## Cu2SnS3 (010) (Cc), film thickness 17.2 Å
PBE results
electron affinity (EA): 4.68 eV

## TaC (I4/mmm), neutral C vacancy, under -1.6% of biaxial strain in the (001) plane, 32-atom cell, C-rich
SevenNet-0 (machine-learned potential) results
formation energy E_f: 0.60 eV

## Li4CuFeCl8 (C2/m), Zn_{Li} defect (site 2 of 2), 1 in every 8 substituted
PBEsol results
density of states N(E) averaged over approximately EF ± 0.4 eV: 0.295 states/eV per atom
spin polarisation near the Fermi level: -75.63 %
total magnetic moment per cell: 8.995 μB
maximum local spin moment: 3.464 μB

## Mg2Sn2As3 (11-20) (R3m), film thickness 6.1 Å
r²SCAN results
remark: doubtful: it includes the strain energy of another functional's geometry
E_surf: 0.54 J/m^2

## MgZnO2 (R3m), (11-20) surface, 9.8 Å film
r²SCAN results
remark: doubtful: it includes the strain energy of another functional's geometry
E_surf: 1.30 J/m^2

## B2 CoAl (110) (Pm-3m), film thickness 10.0 Å
LDA results
density of states N(E) averaged over approximately EF ± 0.2 eV: 0.560 states/eV per atom

## YZnAsO (100) (P4/nmm), film thickness 4.0 Å
HSE06@PBE results
computed VBM–CBM gap: 1.73 eV
experimental value: bulk YZnAsO (P4/nmm): band gap = 1.9 eV (optical)

## Pt8GeSi7 (Pm)
PBE results
density of states N(E) averaged over approximately EF ± 0.4 eV: 0.254 states/eV per atom

## TaNb3 (Fm-3m)
PBE results
density of states N(E) averaged over approximately EF ± 0.4 eV: 1.385 states/eV per atom
maximum phonon frequency at Γ (simulation cell): 201.9 1/cm
mixing energy relative to Nb and Ta in the Im-3m structure: 0.187 meV per atom

## anatase HfO2 (I41/amd), (001) surface, 13.2 Å film
HSE06@PBE results
ionization potential (IP): 7.15 eV

## BaPbO3 (Imma), N_{O} defect (4-fold site), 8.33% N-doped
revPBE results
remark: doubtful: the moment doesn't fit the electron count, so bands are partly filled on this k-mesh
total magnetic moment per cell: 1.201 μB
maximum local spin moment: 0.379 μB

## Pt2Si (P31m), neutral Si vacancy (site 2 of 2), 27-atom cell, Si-rich
PET-OMAD-S (machine-learned potential) results
formation energy E_f: 2.73 eV